Computed values

orthorhombic yttrium lithium titanium oxide (YLiTi2O6) [Pmn2_1, No. 31] / PBEsol / mh* (harmonic average over directions): 1.695 m_e
BiSb3S6 [R3m] / PBE+D3 / electron effective mass m*: 0.19 m_e
tetragonal lead titanium tin oxide (PbTi2SnO6) [P4/mmm, No. 123], at p = 4.5 GPa / B3LYP / computed bandgap energy: 2.61 eV
GeS2, ultrathin sheet, uniaxial ΔL/L0 = +3% along the in-plane direction orthogonal to a shortest lattice vector / PBEsol / E_vac − E_CBM: 4.50 eV
cubic intermetallic SrZrFe4 [F-43m, No. 216], at p = 8 GPa / r²SCAN / Fermi-level density of states: 0.903 states/eV per atom / spin polarization near EF: -69.06 % / maximum local spin moment: 2.427 μ_B
PdCoSi2 [P21/m] / TPSS (remark: doubtful: it includes the strain energy of another functional's geometry) / enthalpy of formation: -0.53 eV per atom
monoclinic AgGaSeTe [Cc, No. 9], -1.2% isotropic strain within the (001) plane / PBEsol / computed bandgap energy: 0.25 eV
TaNbN2 [Imm2] / PBEsol / electron effective mass m*: 0.46 m_e
monoclinic intermetallic CoPtAl5 [Cm, No. 8] / MACE-MPA-0 (machine-learned potential) / mean atomic volume: 14.5 Å^3/atom
rhombohedral Si2C3 [R3m, No. 160], at p = 6 GPa / r2SCAN+rVV10 / a: 2.768 Å / length of lattice vector c: 41.49 Å / crystallographic density Dx: 3.338 g/cm^3 / average nearest-neighbor distance: 1.727 Å / min. Si–1NN distance: 1.760 Å / longest Si bond length in the first coordination shell: 2.356 Å
rhombohedral Al7As4Sb3 [R3m, No. 160], +0.5% isotropic strain within the (0001) plane / PBE / ε⊥ (normal to the (0001) plane): -0.250 %
wurtzite GaN [P63mc], +3% biaxial strain in the (0001) plane, other dimensions held / PBE / electron effective mass m*: 0.13 m_e; vs lab value: unstrained GaN (wurtzite, P63mc): electron mass = 0.2 m_e
tetragonal intermetallic MnAu2 [I4/mmm, No. 139], +0.8% isotropic strain within the (001) plane / PET-OMat-S (machine-learned potential) / energy difference ΔE with respect to the unstrained lattice: 0.730 meV per atom / average in-plane stress (tensile positive): 0.875 GPa
monoclinic ordered Hf0.5Ti0.5O2 [Pc, No. 7] / PBEsol (remark: doubtful: it includes the strain energy of another functional's geometry) / enthalpy of formation: -3.38 eV per atom; vs lab value: HfTiO4 (orthorhombic alpha-PbO2 type, disordered, Pbcn): formation enthalpy = -2034 kJ/mol, or -3.513 eV/atom (powder, 298 K, oxide-melt solution calorimetry with tabulated oxide enthalpies)
monoclinic zirconium tantalum molybdenum carbide (Zr2TaMoC4) [C2/m, No. 12], -3% isotropic strain within the (100) plane / r²SCAN / electronic DOS in a window of about ±0.2 eV centered on the Fermi energy: 0.292 states/eV per atom / energy difference ΔE with respect to the unstrained lattice: 40.67 meV per atom / average in-plane stress (tensile positive): -19.18 GPa
RhCo [R-3m] / PBEsol / mean atomic volume: 12.2 Å^3/atom